tetragonal SiS2 (space group I-42d); DFT (r2SCAN); atomic volume: 22.4 Å^3/atom; vs measured: volume 21.34 Å³/atom (diffraction)
K2TeBr4I2 (space group I4/m); DFT-PBEsol; atomic volume: 35.6 Å^3/atom
Sc3MgO (space group Pm-3m); hybrid DFT (HSE06); atomic volume: 17.9 Å^3/atom
Cu4NbLi (space group F-43m, No. 216); vdW-DF-cx; atomic volume: 13.1 Å^3/atom
AlGa5P6 (space group Pmm2, No. 25); DFT (r2SCAN); atomic volume: 20.3 Å^3/atom
r-BN (space group R3m), -1.5% biaxial strain in the (0001) plane; r²SCAN+rVV10; atomic volume: 8.5 Å^3/atom; vs measured: unstrained BN (F-43m): volume 5.91 Å³/atom (diffraction)
Cd4SSe2Te (space group R3m, No. 160), +2% isotropic strain within the (10-10) plane; Stillinger-Weber (force field); atomic volume: 29.1 Å^3/atom
InYLi2SeS3 (space group Pm, No. 6); DFT (r2SCAN); atomic volume: 20.3 Å^3/atom